CrPtPdCu in #22 | DFT-PBEsol | calculated band gap: 0.00 eV
Ta2AgCl12 in #2 | BEEF-vdW | calculated band gap: 0.00 eV
NaAgPo in P4/nmm | rSCAN (remark: doubtful: the gap is so narrow that the bands may be crossed or inverted) | calculated band gap: 0.05 eV
ZrPdAl in #194, fixed ZrNiAl cell | DFT-PBEsol | resistivity times mean free path, ρλ (along c): 9.083 10⁻¹⁶ Ω m²
L12 Mn3Ge | HISS | calculated band gap: 0.00 eV [experiment: Mn3Ge (phase not stated): band gap 0 eV (a metal, no gap)]
LaNiSb in #194 | DFT (LDA) | volume: 22.4 Å³ per atom
PtZnIn in #216 | DFT-PBEsol | volume: 19.3 Å³ per atom
Lu4Au3Li in P4/mmm | hybrid DFT (HSE06) | formation energy: -0.66 eV per atom
SbInO3 in #62 | DFT (r2SCAN) | static dielectric constant: 20.5
Pb6CdS7 in #139 | DFT-PBEsol | lowest optical phonon at the zone centre (negative if imaginary): -58.42 cm⁻¹
CaSrMgMoO6 in #216 | PET-MAD-S 1.6 (machine-learned potential) (remark: without LO-TO splitting) | highest zone-center phonon frequency: 863 cm⁻¹
Fr2Li3Cl5 in #12 | PET-MAD-S 1.6 (machine-learned potential) | lowest optical phonon at the zone centre (negative if imaginary): 36.32 cm⁻¹
Ta2WSi6 in #21 | hybrid DFT (HSE06) | density of states within about 0.2 eV of the Fermi level: 0.181 states/eV per atom
TiSi2Se6 in #162 | HISS | density of states within about 0.2 eV of the Fermi level: 0.077 states/eV per atom | shear modulus (Hill average): 54.52 GPa | Young's modulus (Hill average): 137.7 GPa | elastic constant C11: 175.6 GPa | elastic constant C12: 68.91 GPa | elastic constant C13: 61.11 GPa
LaBiO2S in #107 | SCAN+rVV10 | mean electron effective mass: 0.34 electron masses
Ta3S2 in #139, fixed V3S2 cell | HSE06+D3(BJ) | calculated band gap: 0.00 eV
AuInTe2 in #1, biaxially strained by +1.6% in the (001) plane, cell otherwise fixed | DFT (r2SCAN) | lowest optical phonon at the zone centre (negative if imaginary): 21.04 cm⁻¹
antiferrodistortive SrTiO3, uniaxial strain ε = +2% along [100] | DFT (r2SCAN) | lattice constant c: 7.783 Å | density: 5.058 g/cm³ | mean distance to the nearest neighbour: 2.109 Å | shortest distance from Sr to its first shell of neighbours: 2.718 Å | longest distance from Sr to its first shell of neighbours: 2.817 Å | mean transverse strain: -0.440 % [experiment: unstrained SrTiO3 (I4/mcm): a = 5.507, c = 7.796 Å (50 K); unstrained SrTiO3 (Pm-3m): density 5.13 g/cm³ (synthetic)]
NaAlGeO4 in #82 | SevenNet-l3i5 (machine-learned potential) | lowest optical phonon at the zone centre (negative if imaginary): 118.4 cm⁻¹
AgHfPO5 in #15 | hybrid DFT (HSE06) | calculated band gap: 4.62 eV
BaSrMgMoO6 in #216 | DFT (LDA) | calculated band gap: 2.09 eV
Rb2VMnF6 in #225 | hybrid DFT (HSE06) | calculated band gap: 3.55 eV
vacancy-ordered double perovskite Cs2PtCl6 in #225, at a pressure of 3 GPa | DFT-PBEsol | lowest optical phonon at the zone centre (negative if imaginary): 61.42 cm⁻¹ | mean lattice thermal conductivity at 300 K: 1.433 W/(m K) | mean lattice thermal conductivity at 300 K with a single isotope of each element: 1.454 W/(m K)
WCu2Ni in #123 | DFT (LDA) | density of states within about 0.2 eV of the Fermi level: 1.331 states/eV per atom | mean Fermi velocity: 2.515 10⁵ m/s
YAl3O6 in R3, +2.25% uniaxial strain along [0001] | DFT (r2SCAN) | volume: 9.7 Å³ per atom
tetragonal TaNi3, biaxially strained by -3.6% in the (001) plane | hybrid DFT (HSE06) (remark: without LO-TO splitting) | highest zone-center phonon frequency: 297 cm⁻¹
La3CuO6 in #10 | SevenNet-0 (machine-learned potential) | formation energy: -2.77 eV per atom
Ru2As3P in #6 | hybrid DFT (HSE06) | calculated band gap: 0.85 eV
WPt3 in Pmmm | PET-OMAD-S (machine-learned potential) | formation energy: -0.27 eV per atom
HfNbC2 in #166, biaxially strained by +1% in the (11-20) plane | MGGAC (remark: doubtful: the average over energy may be far from the value at the Fermi level itself, and can even change the other way) | density of states within about 0.2 eV of the Fermi level: 0.306 states/eV per atom
ZnSiN2 in R-3m, +1% uniaxial strain along [11-20], other dimensions held | rMS-RPBEl | energy relative to the unstrained cell: 1.320 meV/atom | uniaxial stress, positive in tension: 4.608 GPa
ZrRhPdPt in #47 | DFT (r2SCAN) | calculated band gap: 0.00 eV